Calculated properties

## Rb2AgRhCl6 in Fm-3m
PET-OMat-S (machine-learned potential) results
mean atomic volume: 26.4 Å³/atom

## Ir4Co3Ru2 in Imm2
PBEsol results
mean atomic volume: 12.7 Å³/atom

## MnWB4 in P21/m
r²SCAN results
mean atomic volume: 8.8 Å³/atom

## Mg4Co3RhSi2 in Amm2
PBEsol results
mean atomic volume: 14.4 Å³/atom

## BaCuS2 in P4/mmm
PBEsol results
mean atomic volume: 23.2 Å³/atom

## CsSr2BiO5 in Immm
vdW-DF3-opt1 results
mean atomic volume: 17.5 Å³/atom

## chalcopyrite AgAlS2 in I-42d
HSE06 results
mean atomic volume: 21.3 Å³/atom
lab value: volume 20.80 Å³/atom (diffraction)

## ScAg3As2O8 in C2/m
SevenNet-l3i5 (machine-learned potential) results
mean atomic volume: 14.2 Å³/atom

## Gd2CoAl4Ge2 in I4/mmm
PET-OMat-S (machine-learned potential) results
mean atomic volume: 18.9 Å³/atom

## Tl2MnBr4Cl2 in I4/mmm
PBEsol results
mean atomic volume: 26.8 Å³/atom

## Sc4In2O in I4/mmm
PBEsol results
mean atomic volume: 19.9 Å³/atom

## CdHg4STe4 in Imm2
PBEsol results
mean atomic volume: 32.4 Å³/atom

## SbS2 in C2/m
rVV10 results
mean atomic volume: 24.6 Å³/atom

## Ni4Au2Cu3 in C2/m
MACE-MPA-0 (machine-learned potential) results
mean atomic volume: 12.9 Å³/atom

## Zr6TeSe5 in P-62m
BEEF-vdW results
mean atomic volume: 20.9 Å³/atom

## Ir2P3N in P21
LDA results
mean atomic volume: 13.5 Å³/atom

## Hf4Si4TeS3 in I4mm
PBEsol results
mean atomic volume: 17.8 Å³/atom

## In2Ga2SSe3 in Pm
rev-vdW-DF2 results
mean atomic volume: 26.5 Å³/atom

## Na3LiMn2Br4Cl4 in Pm
MACE-MPA-0 (machine-learned potential) results
mean atomic volume: 26.6 Å³/atom

## NaLi2Rh3S6 in R-3
AM05 results
mean atomic volume: 16.4 Å³/atom

## Ni7Ge2Si in I4/mmm
PET-OMat-S (machine-learned potential) results
mean atomic volume: 12.4 Å³/atom

## Mn6CN2 in P-31m
PBEsol results
mean atomic volume: 9.3 Å³/atom

## PdAg8 in I4/mmm
PBEsol results
mean atomic volume: 16.4 Å³/atom

## MoRh2 in Pnma
r2SCAN+D3(BJ) results
mean atomic volume: 14.0 Å³/atom

## Cd4ZnSe2S3 in P1
PBEsol results
mean atomic volume: 24.8 Å³/atom

## TaNb2W4Cr in C2/m
PET-OMat-S (machine-learned potential) results
mean atomic volume: 16.4 Å³/atom

## SrGaBi in Pnma
r²SCAN results
mean atomic volume: 32.4 Å³/atom

## Pb4SSeTe2 in P4mm
PET-OMat-S (machine-learned potential) results
mean atomic volume: 32.2 Å³/atom

## Ba2Sn2S3O3 in Fmmm
PBEsol results
mean atomic volume: 19.4 Å³/atom

## CaPdP in Pmc21
r2SCAN+SOC results
mean atomic volume: 19.8 Å³/atom

## KAg3Te2 in C2/m
PET-MAD-S 1.6+D3(BJ) (machine-learned potential) results
mean atomic volume: 26.9 Å³/atom
lab value: volume 27.66 Å³/atom (diffraction)

## RhB in P63/mmc
r²SCAN results
mean atomic volume: 10.1 Å³/atom